First-principles data

Calculations on Cd4S2SeTe (space group R3m) (+1.5% uniaxial strain along [1-100]) with r2SCAN0+SOC yield a calculated min. direct gap of 1.361 eV, an elastic strain energy of 0.976 meV atom⁻¹ and an axial stress under uniaxial loading (tensile positive) of 0.751 GPa.
With HSE06 hybrid DFT, we obtain for hexagonal SrTe (space group P63/mmc) a calculated min. direct gap of 2.907 eV. As measured, SrTe (Fm-3m) has a smallest direct gap of 3.6 eV (optical spectroscopy).